First-principles data

HSE06 run on Sn3CdCaO8 (space group Cm), at the lattice parameters of SrCaSn3O8 finished: calculated Eg^dir = 3.452 eV
GW (G0W0 from HSE06) run on wolframite-type ScTaO4 (space group P2/c) finished: calculated Eg^dir = 6.502 eV
AM05 run on CsAgS (space group P4/nmm) finished: calculated Eg^dir = 0.931 eV
HSE06 run on LuAP (LuAlO3) (space group R-3c), at the lattice parameters of LaAlO3 finished: calculated Eg^dir = 6.112 eV
r2SCAN run on CdO (space group R3m), -1% uniaxial strain along [0001] (remark: doubtful: the gap is so narrow that the bands may be crossed or inverted) finished: calculated Eg^dir = 0.130 eV; vs experiment: unstrained CdO (Fm-3m): smallest direct gap = 2.28 eV (100 K, thermoreflectance)
HSE06 run on ZnMg3S2Te2 (space group R3m) finished: calculated Eg^dir = 2.303 eV
HSE06 run on Ga3AlPSb3 (space group Cm), -1% biaxial strain in the (010) plane finished: calculated Eg^dir = 0.761 eV
PBEsol run on SnZn2SiO6 (space group R3), (11-20) in-plane biaxial strain of +1.2% finished: calculated Eg^dir = 1.907 eV
r2SCAN run on GeClBr (space group C2/m), at 4 GPa finished: calculated Eg^dir = 2.428 eV
HSE06 run on Al4GeHfO10 (space group Amm2) finished: calculated Eg^dir = 5.948 eV
PBEsol run on Rb2AuBr (space group Cmcm), on the lattice of Rb2AuCl finished: calculated Eg^dir = 0.258 eV
LDA run on AlSiTe (space group R-3m), strained +4.5% in shear between [1-100] and [0001] finished: calculated Eg^dir = 1.107 eV
HSE06 run on AlIn3As2P2 (space group P3m1) finished: calculated Eg^dir = 1.297 eV
BEEF-vdW run on YBaSe2F (space group P4/mmm), (001) in-plane biaxial strain of -3% finished: calculated Eg^dir = 1.970 eV
LDA run on Cs2SeI4 (space group I4/mmm), (001) in-plane biaxial strain of -3% finished: calculated Eg^dir = 1.396 eV
LDA run on Hg4PbSe4Te (space group I-4m2), at the lattice parameters of CdHg4Se4Te (remark: doubtful: the gap is so narrow that the bands may be crossed or inverted) finished: calculated Eg^dir = 0.018 eV
r2SCAN run on HgKF (space group P4/nmm) (remark: doubtful) finished: calculated Eg^dir = 2.162 eV
LDA (VWN) run on GaInP2 (space group Cmmm), at 3 GPa (remark: doubtful: the result may owe much to the strain of another method's geometry) finished: calculated Eg^dir = 0.920 eV; vs experiment: Ga0.5In0.5P (alloy, F-43m) at ambient pressure: band gap = 1.9 eV (298 K, direct, random alloy (disordered Ga/In))
LDA run on BiIn2SbSe4Te2 (space group Cm) (remark: doubtful: the gap is so narrow that the bands may be crossed or inverted) finished: calculated Eg^dir = 0.402 eV
PBEsol run on Hf3N2O3 (space group Cmcm) finished: calculated Eg^dir = 3.354 eV
HISS+SOC run on Al3GaSbAs3 (space group P3m1) finished: calculated Eg^dir = 0.806 eV
HISS run on HfRb2Br4I2 (space group C2/m), +2.4% uniaxial deformation along [010], cell otherwise fixed finished: calculated Eg^dir = 4.325 eV
mBJ run on Ga3P2Sb (space group I-4m2), +1.6% biaxial strain in the (001) plane finished: calculated Eg^dir = 1.223 eV; vs experiment: Ga3P2Sb (alloy, F-43m): band gap = 1.7 eV (film, spectroscopic ellipsometry)
r2SCAN run on Al5As3Sb2 (space group Imm2), +3% biaxial (001) strain at constant perpendicular cell length finished: calculated Eg^dir = 1.193 eV